First-principles data

HSE06 gives ordered KSn₀.₅Ge₀.₅Te₂ (Fmm2, No. 42) a computed smallest direct gap of 0.972 eV. DD-r2SCANH gives Cs₂TlInCl₄ (P2/m, No. 10) a computed smallest direct gap of 5.280 eV. GGA-PBEsol predicts that Ca₂ZnO₂Br₂ (C2/m, No. 12) has a computed smallest direct gap of 3.850 eV. LAK predicts that HfZrRh2P2 (R3m) has a computed smallest direct gap of 1.760 eV. r2SCAN-L gives ordered SrS₀.₅Se₀.₅ (R3̄m, No. 166) a computed smallest direct gap of 3.057 eV. MS-B86bl predicts that NaPtPS₄ (I4/mcm, No. 140) has a computed smallest direct gap of 1.935 eV. Measurements on CrSi2 (P6422) find a smallest direct gap of 0.67 eV (optical absorption). LAK gives hexagonal chromium disilicide a computed smallest direct gap of 0.967 eV. revM06 gives Sr₂MgSe₃ (Immm, No. 71) a computed smallest direct gap of 4.585 eV and a median energy of the optical transitions of 8.215 eV. As measured, BN (hexagonal layered, P63/mmc) has a smallest direct gap of 6.36 eV (film, 300 K, photocurrent excitation spectroscopy). GW (G0W0@HSE06) predicts that BN (boron nitride) (Fmm2, No. 42) has a computed smallest direct gap of 6.837 eV. DD-r2SCANH gives BaZnTe₂O₇ (Ama2, No. 40) (-3% biaxial strain in the (001) plane) a computed smallest direct gap of 4.865 eV. sX-LDA predicts that Si3GeTe4I4 (P1) (-0.75% biaxial strain in the (010) plane) has a computed smallest direct gap of 1.002 eV. HSE06 predicts that Ba₃Sc₂Cu₂O₅Te₂ (I4/mmm, No. 139) has a computed smallest direct gap of 2.317 eV. LDA gives KRbMg₃GeP₄ (P2, No. 3) (-1.2% uniaxial strain along [001]) a computed smallest direct gap of 1.174 eV. LDA gives ordered Hg₀.₅Zn₀.₅Te (Pmc2₁, No. 26) (remark: doubtful: the gap is so narrow that the bands may be crossed or inverted) a computed smallest direct gap of 0.131 eV. evGW0@r2SCAN predicts that Sc₆GaN₇ (R3̄, No. 148) has a computed smallest direct gap of 2.584 eV. In experiments on unstrained CuNbO3 (C2/m), the smallest direct gap is 2.09 eV (powder, diffuse reflectance). r²SCAN predicts that CuNbO₃ (C2/m, No. 12) (+3% biaxial strain in the (100) plane) has a computed smallest direct gap of 1.259 eV. MVS predicts that KAgTe (P6₃/mmc, No. 194) has a computed smallest direct gap of 1.833 eV. vdW-DF2 gives Sc₂CF₂ (R3̄m, No. 166) (+2.25% biaxial strain in the (0001) plane) a computed smallest direct gap of 1.506 eV. Measurements on CdP2 (P43212) find a band gap of 2.02 eV (single crystal, 293 K). optB88-vdW predicts that CdP2 (I4122) has a computed smallest direct gap of 1.464 eV. DD-PBE0 predicts that Mg3HgO4 (P-43m) has a computed smallest direct gap of 3.170 eV. evGW@r2SCAN gives RbLi2F3 (I4/mmm) a computed smallest direct gap of 12.91 eV. GW (G0W0@PBE) predicts that CaSiSeO₆ (P312, No. 149) has a computed smallest direct gap of 6.129 eV. HSE06 predicts that Al5P2As3 (I-4m2) has a computed smallest direct gap of 2.280 eV. Experiment gives GaAl2N3 (alloy, P63mc) a band gap of 4.87 eV (film, optical transmittance and reflectance). HSEsol predicts that GaAl₂N₃ (Immm, No. 71) (-1.5% biaxial strain in the (010) plane) has a computed smallest direct gap of 4.569 eV.